Ag3Rh2IrS6 in C2/m by r²SCAN -> bulk modulus 101 GPa
Hg3Cd8FeTe12 in P1, No. 1 by r²SCAN+rVV10 -> bulk modulus 43 GPa
A15 Cr3Ru in Pm-3n by PBEsol -> bulk modulus 290 GPa
YAg3Te3 in R-3, No. 148 by r²SCAN+rVV10 -> bulk modulus 43 GPa
alpha-Cu3V2O8 in P-1 by r²SCAN+U+rVV10 -> bulk modulus 82 GPa; vs experiment: bulk modulus = 52 GPa (high-pressure synchrotron X-ray diffraction)
Rb2PdSe2 in Immm, No. 71 by r²SCAN -> bulk modulus 30 GPa
MnTi7F24 in P-1 by r²SCAN+U -> bulk modulus 15 GPa
YCuSi2 in Cmcm, No. 63 by r²SCAN -> bulk modulus 114 GPa
Sc2Mo in P4/nmm, No. 129 by r²SCAN -> bulk modulus 81 GPa
Sr15Cu8SnIr8O48 in P1, No. 1 by r²SCAN+U -> bulk modulus 125 GPa
CaDy2Te4 in C2/m, No. 12 by r²SCAN -> bulk modulus 30 GPa
YIr2P in I41/amd by r²SCAN -> bulk modulus 199 GPa